Simulation summary

tetragonal GeTe₃ [P4/mmm]
functional: MACE-MPA-0 (machine-learned potential)
lowest zone-centre optic mode frequency (negative when imaginary): -65.80 cm-1

tetragonal Sr₃Ge₂O₇ [I4/mmm], uniaxially strained by -1.5% along [110]
functional: DFT (r2SCAN)
mean lateral strain ε_lat: 0.306 %

tetragonal ScBiS [P4/nmm]
functional: DFT (r2SCAN)
mass density: 6.683 g/cm³
mean nearest-neighbor separation: 2.643 Å
lattice parameter a: 4.148 Å
lattice constant c: 8.260 Å
average Bi-site bond length (4 nearest neighbors): 2.933 Å

tetragonal CrCoPd₆ [P4/mmm]
functional: PET-OMat-S (machine-learned potential)
remark: not the ground state; without LO-TO splitting
highest-frequency Γ mode without LO–TO splitting: 215 cm-1

orthorhombic PbZrO₃ [Amm2], +4.5% [100]/[010] shear strain
functional: hybrid DFT (HSE06)
mean nearest-neighbor separation: 2.091 Å
shortest Pb–X distance (X in the first shell): 2.330 Å
maximum distance from Pb to its first-shell neighbors: 2.682 Å

triclinic C₂₈H₁₄Cl₂N₄ [P1̄], biaxially strained by +0.75% in the (001) plane
functional: rVV10
lowest zone-centre optic mode frequency (negative when imaginary): 50.84 cm-1

MgZn3S2Se2 [R3m]
functional: rMGGAC
calculated lowest direct bandgap: 2.751 eV

Al3B5P5As3 [P3m1]
functional: hybrid DFT (HSE06)
calculated lowest direct bandgap: 0.994 eV

orthorhombic Co₂Ir₃Al₄ [Pmmm], parallel magnetic moments
functional: AM05
average volume per atom: 16.1 Å3/atom

triclinic ordered Ta₁.₅Nb₀.₅Ru [P1]
functional: OFR2
remark: doubtful: it includes the strain energy of another functional's geometry
energy per atom referenced to the Amm2 atomic arrangement: -1.366 meV per atom

Pb2SnTi3O9 [Cmmm]
functional: hybrid DFT (HSE06)
calculated lowest direct bandgap: 2.393 eV
median optical excitation energy: 6.354 eV

monoclinic CuV₃O₈ [C2/m], biaxially strained by +0.5% in the (010) plane
functional: DFT-PBEsol
remark: doubtful
ΔE vs. the undeformed cell: 0.139 meV per atom

orthorhombic CaInSn₄ [Immm]
functional: DFT-PBEsol
average volume per atom: 26.8 Å3/atom

rhombohedral Nb₂Co₃Zn₂ [R3̄m], ferromagnetic configuration
functional: hybrid DFT (HSE06)
density of states N(E) averaged over approximately E_F ± 0.4 eV: 0.370 states/eV per atom
spin polarization ratio near the Fermi energy: 5.26 %
largest local spin magnetic moment μ_spin: 1.789 μ_B

monoclinic CdLaAu₂Zn₂ [C2/m], at the lattice parameters of MgLaAu₂Zn₂
functional: DFT (r2SCAN)
Debye temperature derived from elastic moduli: 197.3 K

trigonal RuNiCu₉Al [P3m1]
functional: rev-vdW-DF2
density of states N(E) averaged over approximately E_F ± 0.4 eV: 0.616 states/eV per atom

monoclinic C₁₄H₂₄Ge₂ [C2/m]
functional: HSE06+BSE
lowest direct exciton binding energy: 2.447 eV
refractive index at 589 nm including excitonic effects: 1.745

MgGeO₃ ilmenite, uniaxially strained by -1% along [0001]
functional: DFT (LDA)
calculated energy band gap: 4.00 eV
measured: unstrained MgGeO3 (Pbca): optical gap = 5.68 eV (polycrystal, 295 K, diffuse reflectance)

orthorhombic TiCoSi [Pnma], biaxially strained by -2.4% in the (001) plane
functional: MGGAC
density of states N(E) averaged over approximately E_F ± 0.4 eV: 0.704 states/eV per atom

orthorhombic Ge₃Se₄ [Pbam]
functional: hybrid DFT (HSE06)
calculated energy band gap: 0.00 eV

Nb4WCr3N4 [Amm2], +1% uniaxial strain along [100], other dimensions held
functional: DFT (r2SCAN)
calculated energy band gap: 0.00 eV

Ba2SiSe2S2 [P21/m]
functional: SevenNet-l3i5 (machine-learned potential)
average volume per atom: 29.7 Å3/atom

rhombohedral ordered SnSe₁.₅Te₀.₅ [R3m]
functional: r2SCAN+rVV10
density of states N(E) averaged over approximately E_F ± 0.2 eV: 0.452 states/eV per atom

CaAuAs [P-6m2]
functional: DFT (LDA)
E_f: -0.88 eV atom⁻¹